{"formula": "barium indium niobate", "sg": "No. 225", "xc": "PBEsol", "low-frequency dielectric constant": 34, "measured": "Ba(In0.5Nb0.5)O3 (alloy): static permittivity 39 (ceramic, microwave frequency)"}
{"formula": "orthorhombic silicon disulfide", "case": "under 4 GPa", "xc": "PBE+D3(BJ)", "low-frequency dielectric constant": 7}
{"formula": "In2GaAlO6", "sg": "P-6m2", "xc": "PBEsol", "low-frequency dielectric constant": 11}
{"formula": "Li2PNO2", "sg": "No. 36", "case": "biaxially strained by +1% in the (010) plane", "xc": "r2SCAN", "low-frequency dielectric constant": 6}
{"formula": "2H-silicon carbide", "sg": "No. 186", "case": "-2.25% [11-20] uniaxial strain", "xc": "PBEsol", "low-frequency dielectric constant": 11, "measured": "unstrained SiC (phase not stated): static permittivity 9.72 (300 K)"}
{"formula": "ordered Mg0.5Cd0.5PbO2", "sg": "No. 6", "xc": "PBE", "low-frequency dielectric constant": 12}
{"formula": "InAlN2", "sg": "R-3m", "case": "+0.5% biaxial strain in the (0001) plane", "xc": "PBEsol", "low-frequency dielectric constant": 30}
{"formula": "alpha-Ga2O3", "sg": "R-3c", "case": "-1.2% biaxial strain in the (0001) plane", "xc": "r2SCAN", "low-frequency dielectric constant": 13, "measured": "Ga2O3 (alpha, corundum, R-3c): static permittivity 18.01 (film, along c, 300 K, infrared ellipsometry with LST relation)"}
{"formula": "ordered Si0.5Ge0.5O2", "sg": "No. 31", "xc": "PBE", "low-frequency dielectric constant": 13}
{"formula": "Li2HOI", "sg": "No. 62", "case": "strained +3.6% in shear between [100] and [010]", "xc": "PBE", "low-frequency dielectric constant": 5}
{"formula": "PbCl2-type cadmium fluoride", "case": "at the lattice parameters of CaF2", "xc": "PBE", "low-frequency dielectric constant": 15, "measured": "unstrained CdF2 (Fm-3m): static permittivity 8.33 (300 K, at 0.1-10 MHz)"}
{"formula": "Li2PdH4", "sg": "No. 139", "case": "biaxially strained by -1.5% in the (001) plane", "xc": "PBE", "low-frequency dielectric constant": 10}